[r²SCAN+U] Ni2SiO3(O2) in P-6m2: E_f = -1.57 eV per atom
[r2SCAN meta-GGA] CdHf2O5 in Cc: E_f = -3.11 eV per atom
[r2SCAN meta-GGA] NiPdCu in I4mm: E_f = 0.03 eV per atom
[r2SCAN meta-GGA] K3TmSb2 in Ibam: E_f = -0.82 eV per atom
[r2SCAN meta-GGA] W2Be2C3 in P63/mmc: E_f = -0.21 eV per atom
[r²SCAN+rVV10] Ru3S5F2 in P21/c: E_f = -0.97 eV per atom
[r²SCAN+rVV10] AuNbSe4 in C2/m: E_f = -0.48 eV per atom
[HSE06+D3] ordered Cd0.2Zn0.8Te in R3m: E_f = -0.51 eV per atom
[r²SCAN+U] Ca3Co2O5 in C2: E_f = -2.38 eV per atom
[r²SCAN+U] SrCaFe(PO4)2 in P-1: E_f = -2.87 eV per atom
[r²SCAN+U] Y2CuMnO5 in Pmn21: E_f = -2.87 eV per atom
[r2SCAN meta-GGA] Pd3B2 in Pmn21: E_f = -0.21 eV per atom
[r2SCAN meta-GGA] Al3C2 in R-3m, no spin: E_f = -0.17 eV per atom
[r²SCAN+rVV10] InSb in C2/m: E_f = -0.03 eV per atom; vs experiment: InSb (F-43m): formation enthalpy -30.5 kJ/mol
[r2SCAN meta-GGA] Hf4FeC3 in P63/mmc: E_f = -0.72 eV per atom
[r²SCAN+U] LiYCu2O4 in I4/mmm: E_f = -1.91 eV per atom
[r2SCAN meta-GGA] In3Mo4N8 in P63/mmc: E_f = -0.30 eV per atom
[r2SCAN meta-GGA] Ca3Hf2Ge in Pm: E_f = -0.31 eV per atom
[r2SCAN meta-GGA] TiTa3N6 in C2/m: E_f = -1.36 eV per atom
[r2SCAN meta-GGA] Y2RuO6 in P21/c: E_f = -2.60 eV per atom
[r²SCAN+rVV10] LaYSiS5 in P21/c: E_f = -1.78 eV per atom
[r²SCAN+U] CrBO3 in R-3c: E_f = -2.55 eV per atom
[r²SCAN+rVV10] Au5SbS4 in P21/c: E_f = -0.09 eV per atom
[r²SCAN+U+rVV10] MnFeGeO4 in Pnma: E_f = -1.84 eV per atom